1. In2Ga2PAs2Sb [Pmm2, orthorhombic], under uniaxial strain of -1.6% in the [001] direction: PBEsol+D3(BJ) volume 25 Å³/atom
2. AgCrP2Se6, two-dimensional (2D) nanosheet, in-plane uniaxial ε = +2.4%, ⊥ shortest lattice translation: GGA-PBEsol ionization potential 5.4 eV
3. Li2BC2 [I4/mmm, tetragonal]: SevenNet-l3i5 (machine-learned potential) volume 9 Å³/atom
4. Mg3Zn3S5Se [P3m1, trigonal]: PET-OMat-S (machine-learned potential) elastic constant C44 19.21 GPa
5. GeSiO4 [C2, monoclinic], under uniaxial strain of -0.5% in the [001] direction: PBE+D3(BJ) computed band gap 4.1 eV
6. Ta2NbVO10 [Pm, monoclinic], under uniaxial strain of +1% in the [100] direction: MACE-MPA-0 (machine-learned potential) volume 14 Å³/atom
7. CaF2 [Fm-3m]: PBE+D3(BJ) (remark: without LO-TO splitting) highest zone-center phonon 318 cm-1 [measured: highest zone-centre phonon 320 cm⁻¹ (fluorite, Raman spectroscopy)]
8. PbMgSe2 [P3m1, trigonal], P = 2 GPa: DFT-LDA volume 29 Å³/atom
9. RuNi2Ge [Fm-3m, cubic]: SCAN density of states within about 0.2 eV of the Fermi level 1.042 states/eV per atom, mean Fermi velocity 1.938 10⁵ m/s
10. CsH2AsO4 [P21, monoclinic]: PBE+D3(BJ) formation energy -1.3 eV/atom
11. Al2PAs [R3m, rhombohedral]: GGA-PBE computed smallest direct gap 2.229 eV
12. Pb2HfTiO6 [Pmm2, orthorhombic]: r²SCAN lowest optical phonon at the zone centre (negative if imaginary) -27.08 cm⁻¹
13. W3MoS8 [P-6m2, hexagonal], biaxially strained by +1.5% in the (0001) plane: PBE+D3(BJ) volume 18 Å³/atom
14. Mg3Zn4O7 [R3m, rhombohedral], 29% unlike-species pairs, R3m ordering: GGA-PBEsol hole mass (harmonic mean over directions) 0.819 m_e
15. Ti2SSe3, two-dimensional (2D) nanosheet, +1.5% in-plane uniaxial strain perpendicular to the shortest lattice vector, other dimensions fixed: GGA-PBEsol (remark: doubtful) density of states within about 0.2 eV of the Fermi level 0.223 states/eV per atom
16. KLiTa2O6 [R3], +1.5% biaxial strain in the (0001) plane: r²SCAN volume 13 Å³/atom